Q: What does revPBE give for NbIrGe(0 1 0) (Pnma, no. 62) (3.9 Å film) (remark: doubtful: it includes the strain energy of another functional's geometry)?
A: The γ$_{surf}$ is 1.7 J/m^2.

Q: What does PW91 give for MgCdO$_{2}$(1 1 0) (P4/mmm, no. 123) (4.6 Å film) (remark: doubtful: it includes the strain energy of another functional's geometry)?
A: The γ$_{surf}$ is 0.5 J/m^2.

Task: estimate the DFT (LDA) result for β-Ga$_{2}$O$_{3}$.
Answer: calculated band gap 2.2 eV
In the lab, it shows a band gap of 4.8 eV (approximate).

Q: What does PBE+D3(BJ) give for Mo$_{3}$WS$_{4}$Se$_{4}$ (R3m, no. 160)?
A: The E$_{form}$ is -0.8 eV per atom.

Q: What does WC give for hexagonal SrMnO$_{3}$ (P6$_{3}$/mmc, no. 194) (remark: not the ground state)?
A: The magnetic moment per atom is 0.6 μ_B/atom.

Task: estimate the DFT-PBEsol result for As-site Ge in omeiite (OsAs$_{2}$) (Pnnm, no. 58) (1 in 16).
Answer: substitution energy E$_{sub}$ 0.9 eV

Task: estimate the r2SCAN+rVV10 result for WMo$_{3}$N$_{2}$(1 0 0) (Imm2, no. 44) (8.4 Å film) (remark: doubtful: it includes the strain energy of another functional's geometry).
Answer: γ$_{surf}$ 2.5 J/m^2

Task: estimate the HSE06@PBE result for a two-dimensional (2D) nanosheet of AgAlCl$_{4}$ (C2/m, no. 12) (2 layers).
Answer: conduction band minimum below the vacuum level 3.0 eV

Task: estimate the DFT-PBE result for diamond cubic Si(0 0 1) (13.7 Å film, hydrogen-capped).
Answer: centre-to-centre vertical distance between the film's highest and lowest atoms other than hydrogen 12.26 Å and minimum pair distance r$_{min}$ (H atoms omitted) 2.356 Å

Task: estimate the DFT-PBE result for Na$_{6}$AuAgO$_{4}$ (Cmmm, no. 65).
Answer: E$_{form}$ -1.1 eV per atom

Task: estimate the DFT-HSE06 result for BN (P$\bar{6}$m2, no. 187).
Answer: calculated band gap 5.7 eV
In the lab, BN (P-6m2) shows an optical gap of 6.04 eV (deep-UV cryogenic micro-photoluminescence of the exciton).

Task: estimate the DFT-PBEsol result for Ca$_{2}$Zr$_{2}$SO$_{5}$ (Pmn2$_{1}$, no. 31) (remark: doubtful: it includes the strain energy of another functional's geometry).
Answer: ΔH$_{mix}$ relative to CaZrO$_{3}$ (Pnma) and CaZrS$_{3}$ (Pnma) 46.82 meV per atom

Q: What does DFT-r2SCAN give for Co$_{3}$Cu$_{2}$(0 0 1) (Immm, no. 71) (12.6 Å film)?
A: The magnetic moment per atom is 1.1 μ_B/atom.

Task: estimate the DFT (LDA) result for MgV$_{2}$O$_{6}$(0 1 0) (C2/m, no. 12) (6.9 Å film).
Answer: conduction band minimum below the vacuum level 5.3 eV

Q: What does revPBE give for Al$_{3}$GaP$_{4}$ (P$\bar{4}$3m, no. 215)?
A: The mean atomic volume is 21 Å³ per atom.

Task: estimate the PET-OMAD-S (machine-learned potential) result for BaNiS$_{2}$(1 0 0) (P4/nmm, no. 129) (6.6 Å film).
Answer: γ$_{surf}$ 0.7 J/m^2